## Ba₃O₉PbTi₂ (Amm2), 16 GPa
mBJ results
remark: doubtful
direction-averaged hole mass mh (harmonic mean): 1.652 m0

## PbSn₄Te₅ (I4/mmm)
GGA-PBEsol results
theoretical density: 6.934 g/cm3
mean NN distance: 3.142 Å
lattice parameter a: 4.471 Å
lattice constant c: 31.62 Å
⟨d⟩ from the Te site to its 6 NNs: 3.162 Å

## WVO4 (Cmmm), spins alternating (110) planes
GGA-PBE results
theoretical density: 7.660 g/cm3
mean NN distance: 1.967 Å

## Ba₃HfO₉Zr₂ (Amm2), lattice fixed to that of Ba₃HfTi₂O₉
SCAN results
remark: doubtful
direction-averaged hole mass mh (harmonic mean): 1.215 m0

## Mg14AlGa (P-6m2)
SCAN results
D(E) averaged from about 0.4 eV below to about 0.4 eV above EF: 0.377 states/eV per atom

## Zn5S2Te3 (R3m), -1.5% uniaxial strain along [1-100]
GGA-PBEsol results
mean transverse normal strain: 0.433 %

## H₂KNa (P4/mmm), applied [110]–[001] shear of +4.5%
DFT-LDA results
mean NN distance: 2.576 Å
min. Na–1NN distance: 2.576 Å
longest center-to-vertex distance in the Na coordination polyhedron: 2.579 Å

## C₂Mo₃N₂Zr (P-3m1)
PET-OMAD-S (machine-learned potential) results
V/N: 10.7 Å^3/atom

## AgGaPdTi (F-43m)
GGA-PBE results
D(E) averaged from about 0.2 eV below to about 0.2 eV above EF: 0.573 states/eV per atom
average electron speed at the Fermi level: 3.053 10⁵ m/s

## InGaPAs (R3m), +0.75% biaxial strain in the (0001) plane
GGA-PBE results
remark: without LO-TO splitting
ω_max(Γ): 322 cm^-1

## cubic potassium hexachlorotellurate (Fm-3m)
GGA-PBE results
V/N: 31.2 Å^3/atom
measured: volume = 28.96 Å³/atom (diffraction)

## tungsten ditelluride, ultrathin sheet, +0.8% in-plane uniaxial strain perpendicular to the shortest lattice vector
PET-OMat-S (machine-learned potential) results
strain energy Es: 0.692 meV atom⁻¹
σ2D (uniaxial, tensile positive): 0.690 N/m

## Al₂AsInP₂ (Cm)
r²SCAN results
theoretical density: 3.703 g/cm3
mean NN distance: 2.408 Å
lattice parameter a: 13.28 Å
b lattice parameter: 4.014 Å
lattice constant c: 5.682 Å
lattice angle β of the conventional cell: 115.2 deg

## alpha-silicon nitride, -0.75% equibiaxial strain in (0001)
PET-OMAD-S (machine-learned potential) results
strain energy Es: 1.646 meV atom⁻¹
average in-plane stress (tensile positive): -3.408 GPa

## cubic perovskite CsF₃Hg (Pm-3m), +2.4% equibiaxial strain in (001)
GGA-PBEsol results
strain energy Es: 5.715 meV atom⁻¹
average in-plane stress (tensile positive): 2.203 GPa

## AlAuCu (P3m1), 9 GPa
GGA-PBEsol results
V/N: 13.9 Å^3/atom

## MgSe₇Zn₆ (R3m), +1.6% equibiaxial strain in (0001)
PET-MAD-S 1.6+D3(BJ) (machine-learned potential) results
V/N: 23.3 Å^3/atom

## B₄Co₂Mo (Immm), +3% equibiaxial strain in (010)
AM05 results
D(E) averaged from about 0.2 eV below to about 0.2 eV above EF: 0.277 states/eV per atom
strain energy Es: 27.17 meV atom⁻¹
average in-plane stress (tensile positive): 17.48 GPa

## Sb2Se3, sheet
LAK results
E_vac − E_VBM: 5.19 eV

## L10 FeNi, -0.5% equibiaxial strain in (001)
EAM (force field) results
lowest zone-center optical phonon frequency (negative if imaginary): 371.1 cm^-1

## MnTe (P63/mmc), +2.25% shear strain between [11-20] and [0001]
GGA-PBEsol results
mean NN distance: 2.757 Å
min. Mn–1NN distance: 2.757 Å
longest center-to-vertex distance in the Mn coordination polyhedron: 3.120 Å

## α-quartz germanium dioxide (P3₂21), +2.4% equibiaxial strain in (0001)
HSE06@PBE results
calculated lowest direct bandgap: 5.086 eV
measured: unstrained GeO2 (hexagonal, quartz type, P3121): band gap = 6.6 eV

## AsNi₂P (C2/m)
MACE-MPA-0 (machine-learned potential) results
lowest zone-center optical phonon frequency (negative if imaginary): 65.42 cm^-1

## Al₆EuRu₄Y (P6/mmm)
GGA-PBEsol results
magnetic moment per atom: 0.60 Bohr magnetons per atom